{"formula": "LiAl(BF4)F3", "sg": "R3", "xc": "r2SCAN+rVV10", "remark": "without LO-TO splitting", "highest zone-center phonon [cm⁻¹]": 1146}
{"formula": "tetragonal perovskite PbTiO3", "xc": "r2SCAN", "remark": "without LO-TO splitting", "highest zone-center phonon [cm⁻¹]": 741, "measured": "highest zone-centre phonon 626.8 cm⁻¹ (tetragonal perovskite, ceramic, 300 K, unpolarised Raman)"}
{"formula": "Pb2GeTeSe2", "sg": "P3m1", "xc": "r2SCAN+rVV10", "remark": "without LO-TO splitting", "highest zone-center phonon [cm⁻¹]": 166}
{"formula": "RbCl3", "sg": "Pnma", "xc": "r2SCAN+rVV10", "remark": "without LO-TO splitting", "highest zone-center phonon [cm⁻¹]": 332}
{"formula": "RbLuHfO4", "sg": "P2/m, #10", "xc": "r2SCAN+rVV10", "remark": "without LO-TO splitting", "highest zone-center phonon [cm⁻¹]": 612}
{"formula": "Tl6TeS2", "sg": "P31m, #157", "xc": "r2SCAN+rVV10", "remark": "without LO-TO splitting", "highest zone-center phonon [cm⁻¹]": 182}
{"formula": "K2TaNbO6", "sg": "Pm, #6", "xc": "r2SCAN", "remark": "without LO-TO splitting", "highest zone-center phonon [cm⁻¹]": 882}
{"formula": "K2YScO4", "sg": "P2/m, #10", "xc": "r2SCAN", "remark": "without LO-TO splitting", "highest zone-center phonon [cm⁻¹]": 532}
{"formula": "LuCuS2", "sg": "P3m1, #156", "xc": "r2SCAN", "remark": "without LO-TO splitting", "highest zone-center phonon [cm⁻¹]": 347}
{"formula": "BaPb2F6", "sg": "Immm, #71", "xc": "r2SCAN", "remark": "without LO-TO splitting", "highest zone-center phonon [cm⁻¹]": 315}
{"formula": "KCuZrSe3", "sg": "Cmcm, #63", "xc": "r2SCAN", "remark": "without LO-TO splitting", "highest zone-center phonon [cm⁻¹]": 233}
{"formula": "NaTaB2O6", "sg": "Cm", "xc": "HSE06", "remark": "without LO-TO splitting", "highest zone-center phonon [cm⁻¹]": 1407}
{"formula": "Cs2KSc3Hf2S10", "sg": "Cm, #8", "xc": "r2SCAN+rVV10", "remark": "without LO-TO splitting", "highest zone-center phonon [cm⁻¹]": 369}
{"formula": "Ba3(AsO4)2", "sg": "R-3m, #166", "xc": "r2SCAN", "remark": "without LO-TO splitting", "highest zone-center phonon [cm⁻¹]": 836}
{"formula": "spinel Y2CdSe4", "xc": "r2SCAN+rVV10", "remark": "without LO-TO splitting", "highest zone-center phonon [cm⁻¹]": 238}
{"formula": "Ca2ZnP2", "sg": "Cmc21", "xc": "r2SCAN", "remark": "without LO-TO splitting", "highest zone-center phonon [cm⁻¹]": 302}